DFT results

V$_{4}$Pd$_{5}$Cu in P4/m, #83 / PBEsol / enthalpy of formation: -0.2 eV atom⁻¹
SrNiF$_{6}$ in R-3, #148 / r²SCAN / enthalpy of formation: -2.7 eV atom⁻¹
FeScSe3 in Ibam / r2SCAN+rVV10 / enthalpy of formation: -1.1 eV atom⁻¹
BeAlVSiO4(PO4) in P3 / r2SCAN+U / enthalpy of formation: -2.8 eV atom⁻¹
HfGe$_{2}$N$_{4}$ in C2/m, #12 / r²SCAN / enthalpy of formation: -0.7 eV atom⁻¹
Ni$_{3}$ZrO$_{5}$ in Cm, #8 / r2SCAN+U / enthalpy of formation: -2.0 eV atom⁻¹
MnAlSi in I4mm, #107 / r²SCAN / enthalpy of formation: -0.3 eV atom⁻¹
Li$_{5}$NbO$_{4}$ in P-1, #2 / r²SCAN / enthalpy of formation: -2.2 eV atom⁻¹
Rb$_{2}$(NH$_{2}$)Cl in Pmn2$_{1}$, #31 / r2SCAN+rVV10 / enthalpy of formation: -1.0 eV atom⁻¹
Mn$_{5}$PdPt$_{4}$ in C2/m, #12 / r²SCAN / enthalpy of formation: -0.7 eV atom⁻¹
SrCa4Si2 in I-4m2 / r²SCAN / enthalpy of formation: -0.4 eV atom⁻¹
CuSnOF$_{7}$ in P-1, #2 / r2SCAN+rVV10 / enthalpy of formation: -2.0 eV atom⁻¹
perovskite-type HoRh$_{3}$B / r²SCAN / enthalpy of formation: -0.9 eV atom⁻¹
Fe$_{4}$CoRh$_{3}$ in Im-3m, #229 / r²SCAN / enthalpy of formation: -0.2 eV atom⁻¹
ordered Sn$_{0.25}$Ge$_{0.5}$Si$_{0.25}$ in Pca2$_{1}$, #29 / r²SCAN / enthalpy of formation: 0.0 eV atom⁻¹
BaBiSnF$_{7}$ in P-1, #2 / r2SCAN+rVV10 / enthalpy of formation: -3.1 eV atom⁻¹
zirconium(IV) fluoride (ZrF$_{4}$) in C2/m, #12, spin polarisation off / r2SCAN+rVV10 / enthalpy of formation: -4.0 eV atom⁻¹ [expt.: ZrF4 (C2/c): formation enthalpy = -1911 kJ/mol (298 K, fluorine bomb calorimetry)]
GdZrO4 in C2/m / r²SCAN / enthalpy of formation: -3.4 eV atom⁻¹
BaCr$_{2}$RuO$_{6}$ in P2/m, #10 / r2SCAN+U / enthalpy of formation: -2.2 eV atom⁻¹
AuCrSnTe$_{5}$ in Pm, #6 / r2SCAN+rVV10 / enthalpy of formation: -0.2 eV atom⁻¹
ZrTiCr$_{2}$SnGe in Pmc2$_{1}$, #26 / r²SCAN / enthalpy of formation: -0.3 eV atom⁻¹
PtCrTe$_{2}$ in C2/m, #12 / r²SCAN / enthalpy of formation: -0.3 eV atom⁻¹
Cd$_{2}$AlAsS$_{2}$ in R3m, #160 / r2SCAN+rVV10 / enthalpy of formation: -0.7 eV atom⁻¹
LiMnOs3 in P4/nmm / r²SCAN / enthalpy of formation: 0.1 eV atom⁻¹
GaTiN in P3m1 / r²SCAN / enthalpy of formation: -1.1 eV atom⁻¹
gallium monoselenide (GaSe) in I-4, #82 / vdW-DF-cx / enthalpy of formation: -0.4 eV atom⁻¹ [expt.: GaSe (P-6m2): formation enthalpy = -159 kJ/mol (298 K)]
CuTiSbS4 in P4122 / r2SCAN+rVV10 / enthalpy of formation: -0.8 eV atom⁻¹
Sc$_{2}$SnTe$_{5}$ in Cm, #8 / r2SCAN+rVV10 / enthalpy of formation: -0.9 eV atom⁻¹
LaCu2Au4 in P42/ncm / r²SCAN / enthalpy of formation: -0.4 eV atom⁻¹
GeRuO$_{4}$ in C2/m, #12 / r²SCAN / enthalpy of formation: -1.4 eV atom⁻¹
Ta$_{5}$AuC$_{4}$ in P6$_{3}$/mmc, #194 / PBEsol / enthalpy of formation: -0.6 eV atom⁻¹
HfSi$_{6}$ in Cmcm, #63 / r²SCAN / enthalpy of formation: -0.2 eV atom⁻¹